Compound & Space group & lab value & Functional & Calculated energy gap [eV] \\
\hline
AgFe(CO3)2 & R-3 & - & r2SCANh & 2.2 \\
TiFe₃Co₄ & P4/mmm, #123 & - & DFT (r2SCAN) & 0.0 \\
IrC₂O₂Cl₃ & C2/m, #12 & - & r2SCAN+D4 & 2.2 \\
Na₂MnP & P4/nmm, #129 & - & DFT (r2SCAN) & 0.0 \\
Sn₄SCl₆ & Imm2, #44 & - & HSEsol & 2.5 \\
Na11O4N & I4/m & - & hybrid DFT (HSE06) & 1.4 \\
Li₂CuSb & F4̄3m, #216 & - & r2SCAN+rVV10 & 0.7 \\
SrThBr₆ & R3̄, #148 & - & hybrid DFT (HSE06) & 5.5 \\
Cu₂WO₄ & Fmm2, #42 & Cu2WO4 (P1): band gap 1.97 eV (powder, diffuse reflectance) & DD-r2SCANH with spin-orbit coupling & 1.0 \\
KSc(SO4)2 & C2/m & - & DFT (r2SCAN) & 5.0 \\
Ca4NH5 & Immm & - & GW (G0W0 from r2SCAN) & 3.0 \\
Li₂CuF₄ & P2₁/c, #14 & - & DFT (r2SCAN) & 1.5 \\
Cs₂Sr₄I₉ & P1̄, #2 & - & r2SCAN+rVV10 & 0.5 \\
RbBaCuC₄ & R3m, #160 & - & hybrid DFT (HSE06) & 3.8 \\
Hf4GaC3 & P3m1 & - & DFT (r2SCAN) & 0.0 \\
Ba₂ScPaO₆ & Fm3̄m, #225 & - & hybrid DFT (HSE06) & 5.4 \\